DFT results

| Crystal | Symmetry | Case | Theory | Remark | Result | measured |
|---|---|---|---|---|---|---|
| (110)-oriented Rh3Cr2 surface | Cmcm | - | r²SCAN+rVV10 | - | surface energy per unit area 2.88 J m⁻² | - |
| SnIn2ZnSb4 | I-42m | - | the study of doping limits (r²SCAN, against HSE06's band edges) | - | n-type Fermi-level pinning position below the conduction band edge -0.158 eV; p-type pinning energy relative to the VBM -0.12 eV | - |
| InSc4N3 | P6_3/mmc | - | r2SCAN meta-GGA | - | net magnetic moment μ 0.00 μB/atom | - |
| (10-10)-oriented Pb3MgLi5 surface | P6_3/mcm | - | r2SCAN meta-GGA | - | electron work function 3.66 eV | - |
| CuY2KS4 | Cmcm | - | r2SCAN meta-GGA | - | computed smallest direct gap 1.29 eV | - |
| rhombohedral AlPd | - | - | r2SCAN meta-GGA | - | E_form -0.92 eV atom⁻¹ | AlPd (phase not stated): formation enthalpy = -180 kJ/mol |
| (0001)-oriented Th2Si3 surface | P6/mmm | - | the study of a molecule's splitting in DFT (r²SCAN, on a path from the gas that only a learned potential relaxed) | on the Th side of (0001) | energy barrier for dissociating gaseous H2 on the surface (r²SCAN) 0 eV | - |
| C54 TiSi2 | - | - | DFT (PBEsol) | - | computed energy gap 0.00 eV | band gap = 0 eV (a metal, no gap) |
| spinel Sc2CdSe4 | - | - | r2SCAN meta-GGA | - | crystal density 4.80 g/cm^3; E_hull (compound itself excluded from the hull) -4 meV/atom; cohesive energy (E_coh) 4.38 eV atom⁻¹ | - |
| Sr9Cu2Zn4O14 | C2/m | - | r2SCAN meta-GGA | - | computed energy gap 2.34 eV | - |
| ZnTl2Cl8 | C2/m | - | r²SCAN+rVV10 | - | net magnetic moment μ 0.00 μB/atom | - |
| Y5Pt3 | P63/mcm | - | r2SCAN meta-GGA | - | crystal elongation from the Wulff construction 1; ECS flatness 1.279; fractional area of the dominant set of symmetry-equivalent faces on the Wulff polyhedron 28 %; area-weighted mean surface energy from the Wulff construction 1.08 J m⁻²; ΔEf (5 nm particle) -0.848 eV atom⁻¹; degree of sphericity of the equilibrium crystal habit 0.97 | - |
| TaY3N4 | Cmmm | point defect F_i | DFT (PBEsol) | - | interstitial fluorine binding energy 2.05 eV; change in cell volume induced by one extra fluorine atom 11.5 Å³; net spin moment change of the simulation cell after inserting one fluorine atom 0.00 μ_B | - |
| BePd6Sb2 | P-62m | - | r2SCAN meta-GGA | - | crystal density 10.47 g/cm^3; E_hull (compound itself excluded from the hull) 7 meV/atom; cohesive energy (E_coh) 4.19 eV atom⁻¹; DOS at EF 0.26 per eV per atom | - |
| Ba2ZnGa | P21/m | (10-2) surface | r2SCAN meta-GGA | - | electron work function 2.34 eV | - |
| Al2CuS4 | Fd-3m | - | HSE06 hybrid DFT | - | computed energy gap 0.00 eV | - |